DFT results

Ti4VCrC4 [C2/m], -1.2% biaxial strain in the (001) plane; LDA; largest C–ligand distance in the first coordination shell 2.059 Å; out-of-plane strain normal to (001) 0.614 %
MoWS4, sheet; GFN1-xTB (tight binding); direction-averaged hole mass m$_{h}$ (harmonic mean) 1.171 m0
Ge5Si11 [Pm], +1% biaxial strain in the (001) plane; MACE-MPA-0 (machine-learned potential); cell volume per atom 22 Å^3/atom
rhombohedral AuScSTe [No. 160]; r2SCAN+rVV10 (remark: doubtful); DOS near E$_{F}$ (about ±0.2 eV) 0.035 states/eV per atom
tetragonal Li$_{2}$SrSnS$_{4}$ [No. 121], +1.2% uniaxial deformation along [100]; GW (G0W0@PBE); theoretical minimum direct band gap 3.957 eV; vs expt.: unstrained Li2SrSnS4 (tetragonal, I-42m): band gap 3.1 eV
hexagonal Ba$_{2}$Ag$_{2}$CTe [No. 187]; PET-OMat-S (machine-learned potential); cell volume per atom 28 Å^3/atom
hexagonal TaMoN$_{2}$ [No. 187]; MACE-MPA-0 (machine-learned potential); lowest Γ-point phonon frequency excluding acoustic modes (imaginary reported as negative) 141.8 cm⁻¹
monoclinic In$_{2}$AlGaO$_{6}$ [No. 8], +1.5% isotropic strain within the (100) plane; PET-OMat-S (machine-learned potential); strain energy 1.890 meV/atom; average in-plane stress (σ$_{xx}$ + σ$_{yy}$)/2 (tensile > 0) 2.165 GPa
monoclinic W$_{2}$MoGe$_{2}$Si$_{4}$ [No. 12]; WC (remark: doubtful: it includes the strain energy of another functional's geometry); formation energy from the elements -0.3 eV per atom
Au7Cu [C2/m]; LDA (remark: doubtful: the k-mesh, or the interpolation on it, may be too coarse); DOS near E$_{F}$ (about ±0.2 eV) 0.251 states/eV per atom
ilmenite-type MnSnO3 [R-3]; HSE06; theoretical minimum direct band gap 2.428 eV; highest spin moment of any atom 4.583 μ_B
orthorhombic Al$_{5}$P$_{4}$Sb [No. 44]; revPBE+D3(BJ); m$_{e}$* 0.34 m0
hexagonal InGaN$_{2}$ [No. 186], 8 GPa; GW (G0W0@PBE); theoretical minimum direct band gap 1.109 eV; vs expt.: In0.5Ga0.5N (alloy, wurtzite, P63mc): band gap 1.75 eV (film, 295 K, optical absorption)
cubic MnFe [No. 221]; LDA; lattice parameter a 2.741 Å; crystallographic density D$_{x}$ 8.929 g/cm3; average nearest-neighbour interatomic distance 2.374 Å
Hf2Co3Pt3B2 [P4mm], on the lattice of Hf2Rh3Pt3B2; r2SCAN (remark: doubtful); DOS near E$_{F}$ (about ±0.2 eV) 0.535 states/eV per atom; spin polarization ratio near the Fermi energy -31.93 %
trigonal Ga$_{2}$NAs [No. 156], (0001) biaxial strain, ε$_{∥}$ = +2.4%, ε$_{⊥}$ = 0; r2SCAN; DOS near E$_{F}$ (about ±0.2 eV) 0.123 states/eV per atom
ZrMo3Se5Te3 [P3m1]; rev-vdW-DF2; formation energy from the elements -0.5 eV per atom
tetragonal Fe$_{5}$Co$_{6}$Pt$_{2}$Ni [No. 99], +1.5% uniaxial deformation along [110]; PBEsol; cell volume per atom 12 Å^3/atom
orthorhombic CuMnAsO$_{4}$ [No. 62]; r2SCAN; net magnetic moment μ 0.0 Bohr magnetons per atom
orthorhombic Pb$_{2}$ZrSnO$_{6}$ [No. 25]; PBE (remark: without LO-TO splitting); top zone-centre optical mode 721 cm⁻¹
hexagonal ZrSiC$_{2}$ [No. 186], -3% isotropic strain within the (10$\bar{1}$0) plane; PBEsol (remark: doubtful: the k-points may have missed a band edge, or a crossing of bands); theoretical bandgap 0.8 eV
rutile GeO2 [P42/mnm], +1.6% uniaxial strain along [100], other dimensions held; PBEsol; m$_{e}$* 0.21 m0
Ag2ClI [P3m1]; PET-MAD-S 1.6 (machine-learned potential); C$_{11}$ 35.65 GPa; C$_{12}$ 30.29 GPa; C$_{13}$ 25.20 GPa; C$_{33}$ 34.49 GPa; C$_{44}$ 0.55 GPa
Tl3GeF7 [P4/mbm], +1.6% biaxial strain in the (001) plane; PBEsol; m$_{e}$* 0.49 m0
orthorhombic lanthanum trifluoride [No. 62]; PET-OMat-S (machine-learned potential) (remark: without LO-TO splitting); top zone-centre optical mode 433 cm⁻¹
tetragonal RbLiS [No. 129]; PBEsol; theoretical bandgap 2.9 eV
alpha-tungsten disilicide, (100) biaxial strain, ε$_{∥}$ = -1.5%, ε$_{⊥}$ = 0; WC; DOS near E$_{F}$ (about ±0.2 eV) 0.081 states/eV per atom
Hf2ZrCP [R3m]; WC (remark: doubtful: it includes the strain energy of another functional's geometry); formation energy from the elements -0.8 eV per atom
tetragonal In$_{2}$PAs [No. 115], +0.75% isotropic strain within the (001) plane; LDA; strain energy 0.704 meV/atom; average in-plane stress (σ$_{xx}$ + σ$_{yy}$)/2 (tensile > 0) 0.573 GPa
monoclinic Sc$_{2}$GeSiO$_{7}$ [No. 8]; HSE06; theoretical bandgap 6.4 eV
cubic Ba$_{2}$TiPbO$_{6}$ [No. 225], -2.4% isotropic strain within the (001) plane; PET-OMat-S (machine-learned potential); cell volume per atom 14 Å^3/atom
cubic TiCo [No. 221]; PBE (remark: doubtful: it includes the strain energy of another functional's geometry); E − E(P$\bar{6}$m2) -377.8 meV/atom